First-principles data

Compound & Space group & System & experiment & Method & Calculated smallest direct gap [eV] \\
\hline
Ge1 O8 Sc4 & C2/m & - & - & r²SCAN+D3(BJ) & 4.226 \\
Ba2 O5 Y2 & C2/m & - & - & HSE06 hybrid DFT & 4.560 \\
Cu1 O1 S1 Sc1(11-20) & R-3m & thickness t = 9.0 Å & - & r²SCAN+rVV10 & 1.266 \\
rock-salt SrS & Fm-3m & (110) surface, 6.3 Å film & bulk SrS (NaCl structure, Fm-3m): smallest direct gap 4.83 eV (2 K, at X) & HISS & 2.578 \\
Ge1 S3 Sn1 & P2$_{1}$/c & - & band gap 2.23 eV & DFT-LDA & 1.495 \\
Mo3 S2 Se4 & Cm & two-dimensional crystal, 1-layer & - & r2SCAN meta-GGA & 1.645 \\
Rb2 Te5(001) & C2/m & thickness t = 15.3 Å & - & GW (G₀W₀@r²SCAN) & 1.345 \\
B2 N1 P1(100) & Pmn2$_{1}$ & thickness t = 10.0 Å & - & HISS & 3.029 \\